- Nb<sub>3</sub>ScO<sub>9</sub> [P2<sub>1</sub>/m, no. 11]: HSE06 calculated VBM–CBM gap 4.93 eV
- IrMn<sub>5</sub> [Cmmm, no. 65]: r2SCAN ρ 9.16 g/cm^3, formation energy with respect to competing phases 12 meV atom⁻¹, cohesive energy (E<sub>coh</sub>) 4.10 eV per atom, DOS at E<sub>F</sub> 0.39 per eV per atom
- CuPt2S4 [P2/m]: r2SCAN ρ 7.71 g/cm^3, formation energy with respect to competing phases -8 meV atom⁻¹, cohesive energy (E<sub>coh</sub>) 4.31 eV per atom
- mullite-type Al<sub>5</sub>O<sub>9</sub>B: G0W0@r²SCAN calculated fundamental band gap from G₀W₀ 8.35 eV
- MoK<sub>2</sub>F<sub>5</sub> [Pnma, no. 62]: r²SCAN+U ΔH<sub>f</sub> -2.97 eV per atom
- Mg3HgS4 [I-42m]: r²SCAN+rVV10 magnetization M 0.00 Bohr magnetons per atom
- AlRbSiO<sub>4</sub> [Pnma, no. 62], no spin: r2SCAN ΔH<sub>f</sub> -3.02 eV per atom
- cubic double perovskite BiYBa<sub>2</sub>O<sub>6</sub> (210): r²SCAN+rVV10 surface energy γ 1.43 J/m^2
- Os<sub>2</sub>PbO<sub>6</sub> [P-31m, no. 162]: r2SCAN ρ 9.03 g/cm^3, formation energy with respect to competing phases 45 meV atom⁻¹, cohesive energy (E<sub>coh</sub>) 5.18 eV per atom
- ZrCa<sub>35</sub>N<sub>12</sub>Te<sub>18</sub> [P1, no. 1]: r²SCAN+rVV10 ρ 4.07 g/cm^3, formation energy with respect to competing phases 52 meV atom⁻¹, cohesive energy (E<sub>coh</sub>) 4.37 eV per atom, DOS at E<sub>F</sub> 0.00 per eV per atom
- Cd<sub>3</sub>PdBa<sub>3</sub> [Imm2, no. 44]: PBEsol magnetization M 0.00 Bohr magnetons per atom
- hexagonal dilithium peroxide [P6<sub>3</sub>/mmc, no. 194]: HSE06 calculated VBM–CBM gap 4.44 eV; vs expt.: optical gap = 3.0 eV (powder, 295 K, UV/Vis diffuse reflectance)
- sigma-phase AlNb<sub>2</sub>: r²SCAN+rVV10 ΔH<sub>f</sub> -0.34 eV per atom
- HgAs [P-3m1]: r²SCAN+D4 magnetization M 0.00 Bohr magnetons per atom
- GaNi<sub>2</sub>O<sub>4</sub> [Fd-3m, no. 227]: PBEsol B<sub>0</sub> 207 GPa
- MnHg<sub>7</sub>Cu<sub>8</sub>Ag<sub>8</sub>Ge<sub>8</sub>S<sub>32</sub> [I-4, no. 82]: r²SCANh ρ 5.41 g/cm^3, formation energy with respect to competing phases 10 meV atom⁻¹